Simulation summary

At the DFT (PBEsol) level, InV$_5$ [Cmmm] shows a V/N of 14 A^3/atom.

At the LDA (VWN) level, Mg$_2$N$_2$Zr [P$\bar{3}$m1] shows an electronic density of states near the Fermi level (within about 0.2 eV) of 0.249 states/eV per atom.

According to MACE-MPA-0+D3(BJ) (machine-learned potential), BaSrZnSeO6 [F-43m] has a bulk modulus B of 132 GPa.

At the rVV10 level, GePtS$_2$Se [C2/m] shows a calculated E$_g$ (direct) of 0.639 eV.

According to PBEsol+D3(BJ), BaMgTe$_2$ [R3m] has a Debye temperature derived from elastic moduli of 215.4 K.

According to r2SCAN+SOC, BaMgPd$_2$Zn$_2$ [P$\bar{3}$m1] (under biaxial strain of +1% in the (11$\bar{2}$0) plane, other dimensions fixed) has a calculated E$_g$ of 0.0 eV.

According to r2SCAN meta-GGA, Pb3SrTa2O9 [P63/m] has a V/N of 16 A^3/atom.

At the rVV10 level, NNiSY [R$\bar{3}$m] shows a V/N of 17 A^3/atom.

At the DFT (PBEsol) level, β-NOTa (under biaxial strain of +1% in the (001) plane) shows an elastic strain energy of 3.572 meV atom⁻¹ and a mean in-plane normal stress in the tension-positive convention of 5.313 GPa.

At the DFT (PBEsol) level, N$_4$Sr$_2$TiZr [P4mm] shows an enthalpy of formation of -1.5 eV atom⁻¹.

According to PET-OMAD-S (machine-learned potential), AlCuW$_2$ [Pmmm] has an enthalpy of formation of 0.2 eV atom⁻¹.

At the HSE06 hybrid DFT level, Cd$_7$HgTe$_8$ [P3m1] shows a calculated E$_g$ of 1.1 eV.

According to SevenNet-l3i5 (machine-learned potential), ilmenite-type sodium manganese trichloride (under biaxial strain of -1.5% in the (11$\bar{2}$0) plane) has a wavenumber of the lowest-lying optical phonon at the Brillouin zone centre (negative if imaginary) of 79.34 cm^-1.

At the HSE06 hybrid DFT level, Al3Ga2N4P [Imm2] shows a longitudinal wave speed c$_L$ in a polycrystal of 8.534 km s⁻¹, a speed of sound (shear waves, polycrystal) of 4.917 km s⁻¹ and a Debye temperature derived from elastic moduli of 705.1 K.

According to rVV10, W3VSe4Te4 [Pmm2] has a V/N of 24 A^3/atom.

According to rMS-RPBEl, θ-Al$_2$Cu [I4/mcm] has a V/N of 15 A^3/atom. Experiment gives Al2Cu (I4/mcm) a volume of 14.96 Å³/atom (diffraction).